Simulation summary

C2CdTi2 (space group P4mm), at 10 GPa by DFT (PBEsol) -> calculated band gap 0.00 eV
Mg4SrZr (space group P-6m2) by DFT (LDA) -> calculated band gap 0.00 eV
CaMg2Bi2 (space group P-3m1), +3% uniaxial strain along [0001], other dimensions held by LDA (VWN) -> calculated band gap 0.35 eV
CCr2NNb2 (space group P4mm), -1.5% uniaxial strain along [100] by SCAN -> calculated band gap 0.00 eV
HgS (space group P63/mmc) by DFT (PBE) -> calculated band gap 0.00 eV; vs experimental value: HgS (α (trigonal)): band gap 2.0 eV
As2Ga4PSb (space group Pmm2) by hybrid DFT (HSE06) -> calculated band gap 1.02 eV
4H-cadmium telluride (space group P63mc) by HSEsol -> calculated band gap 1.48 eV; vs experimental value: CdTe (F-43m): band gap 1.5 eV (bulk)
GeTe4Zr (space group Cmc21), +2.25% shear strain between [100] and [001] by rVV10 -> calculated band gap 0.20 eV; vs experimental value: GeTe4Zr (Cmc21): optical gap 0.5 eV (roughly, an indirect gap, at room temperature, from a Tauc plot, on bulk flakes)
Cd2Se3TeZn2 (space group Pm) by vdW-DF -> calculated band gap 0.55 eV
gallium(II) selenide, sheet by DFT (r2SCAN) -> calculated band gap 2.47 eV
W2SSe3 (space group P3m1) by HSE06@PBE -> calculated band gap 1.23 eV
CuN2RbSc (space group P-4m2), +3% uniaxial strain along [100], other dimensions held by DFT (PBEsol) -> calculated band gap 0.00 eV
AsNa6PSe8 (space group P-4), +1.5% biaxial strain in the (001) plane, other dimensions held by DFT (PBEsol) -> calculated band gap 0.65 eV
Pt3Ta (space group Pm-3m) by DFT (PBEsol) -> calculated band gap 0.00 eV
B2 NiMn (space group Pm-3m) by AM05+SOC -> calculated band gap 0.00 eV; vs experimental value: NiMn (L1_0, P4/mmm): band gap 0 eV (a metal, no gap)
N3O4Sc3Si2 (space group I-4m2), at 10 GPa by PBE0 -> calculated band gap 3.40 eV
Li2NbO6Ta (space group C2), +2% biaxial strain in the (100) plane by HSE06@PBE -> calculated band gap 5.81 eV
magnesium germanium nitride (space group R-3m) by DFT (PBE) -> calculated band gap 2.25 eV; vs experimental value: MgGeN2 (Pna21): band gap 4.28 eV (film, optical transmittance)
CN2Ru3 (space group Amm2), on the lattice of Ta3CN2 by DFT (PBEsol) -> calculated band gap 0.00 eV
CdGa2GeN4 (space group I-4), -1.5% biaxial strain in the (001) plane by HSE06@PBE -> calculated band gap 2.13 eV
AgGaSeTe (space group Cm), -1.6% uniaxial strain along [001] by DFT (r2SCAN) -> calculated band gap 0.00 eV
ideal β-cristobalite GeO2 (space group Fd-3m) by GW (G₀W₀@PBEsol) -> calculated band gap 6.09 eV; vs experimental value: GeO2 (rutile, P42/mnm): band gap 4.68 eV
β-cesium chloride by DFT (LDA) -> calculated band gap 4.49 eV; vs experimental value: CsCl (Pm-3m): band gap 8.3 eV
ZrTiSn2S8, sheet, -3% biaxial strain in its plane by DFT (LDA) -> calculated band gap 0.00 eV
BIn2Sb3 (space group Imm2), +1.2% uniaxial strain along [001] by DFT (PBEsol) -> calculated band gap 0.00 eV
6H-silicon carbide (space group P63mc), -1.6% biaxial strain in the (0001) plane by hybrid DFT (HSE06) -> calculated band gap 2.88 eV; vs experimental value: unstrained SiC (6H, P63mc): band gap 2.86 eV (300 K)
Cr2Te4V (space group C2/m), -3% biaxial strain in the (001) plane by DFT (LDA) -> calculated band gap 0.00 eV
Al2O6PbZr (space group R32) by PBE0@PBE -> calculated band gap 4.38 eV
IrNa4O4 (space group I4/m), at 10 GPa by PW91 -> calculated band gap 0.00 eV
rhombohedral BaTiO3 (space group R3m), -1% uniaxial strain along [0001] by GW (G₀W₀@PBEsol) -> calculated band gap 4.21 eV; vs experimental value: unstrained BaTiO3 (tetragonal, P4mm): band gap 3.3 eV
rhodochrosite (manganese(II) carbonate) (space group R-3c) by revPBE -> calculated band gap 2.39 eV
Cs2TaNbO6 (space group Fm-3m), at 2.5 GPa by DFT (PBE) -> calculated band gap 1.63 eV